First-principles data

HSE06@PBE gives a sheet of SnBiSbS4 a calculated bandgap energy of 1.0 eV.

DFT-PBEsol predicts that Ga-II [I-43d, No. 220] (uniaxial [111] strain of -0.8%) has a calculated bandgap energy of 0.0 eV. In experiments on unstrained Ga (Cmce), the band gap is 0 eV (a metal, no gap).

DFT-PBEsol gives GeSiO4 [Cmmm] (-1.5% uniaxial strain along [100]) a calculated bandgap energy of 3.1 eV.

PBE0 gives wurtz-stannite MgCu2SiS4 a calculated bandgap energy of 3.7 eV. In the lab, it shows a band gap of 3.2 eV (orthorhombic).

HSE06@PBE gives Ge3Si3N8 [Pm] (-2% biaxial strain in the (010) plane) a calculated bandgap energy of 5.0 eV.

PBE+D3(BJ) gives 4H-ZnS [P6_3mc, No. 186] a calculated bandgap energy of 2.4 eV. Measurements on ZnS (P63mc) find a band gap of 3.85 eV (4H).

PBE+SOC gives rock-salt NaCl [Fm-3m] (on the lattice of AgCl) a calculated bandgap energy of 5.2 eV. Experiment gives unstrained NaCl (Fm-3m) a band gap of 8.8 eV (single crystal, approximate, from Wannier-Mott exciton series limit).

WC predicts that a 2D form of Mn4Se3Te has a calculated bandgap energy of 0.0 eV.

DFT-r2SCAN gives Cu2OSe [P3m1, No. 156] a calculated bandgap energy of 0.0 eV.

PBE0@PBE gives rutile SnO2 [P4_2/mnm, No. 136] a calculated bandgap energy of 3.5 eV. In the lab, it shows a band gap of 3.62 eV (rutile, 298 K).

RPBE predicts that a 2D form of ZrSiCSn has a calculated bandgap energy of 0.0 eV.

PBE+D3 predicts that In2GaPSb2 [Imm2, No. 44] has a calculated bandgap energy of 0.0 eV.

HSE06@PBE gives Al2AsSb [R3m] a calculated bandgap energy of 1.0 eV.

WC gives a 2D form of BiSbSe3 a calculated bandgap energy of 0.5 eV.

HSE06@PBE predicts that Mg2GeSiN4 [Pc, No. 7] (at 10 GPa) has a calculated bandgap energy of 5.3 eV.

DFT-r2SCAN predicts that SiTi3Se8 [P-4m2, No. 115] (at 1 GPa) has a calculated bandgap energy of 0.0 eV.

PW91 predicts that Mg2AsI [R3m, No. 160] (at 2 GPa) has a calculated bandgap energy of 0.8 eV.

HSE06@PBE gives Ge2Bi2Te5 [Cm, No. 8] (remark: doubtful) a calculated bandgap energy of 0.5 eV.

LAK gives Al5Sb3As2 [I-4m2] a calculated bandgap energy of 1.4 eV.

HSE06@PBE predicts that Mg4STe3 [P-4m2, No. 115] ((001)-plane biaxial strain: +1.5%) has a calculated bandgap energy of 2.9 eV.

GFN1-xTB (tight binding) gives SnSi7C8 [P3m1, No. 156] (uniaxial [0001] strain of -3%) a calculated bandgap energy of 2.0 eV.

GW (G0W0@PBE) predicts that Al2PSb [P3m1, No. 156] has a calculated bandgap energy of 0.8 eV.

DFT-r2SCAN predicts that Pt5Ge2Si3 [C2/m] (on the lattice of Co5Ge2Si3) (remark: doubtful: it relaxed to a cell whose proportions differ from the given one's by over 8%) has a calculated bandgap energy of 0.0 eV.

GW (G0W0@PBE) predicts that CuAu-ordered GaAlN2 [P-4m2] (-1.5% biaxial strain in the (110) plane) has a calculated bandgap energy of 4.1 eV.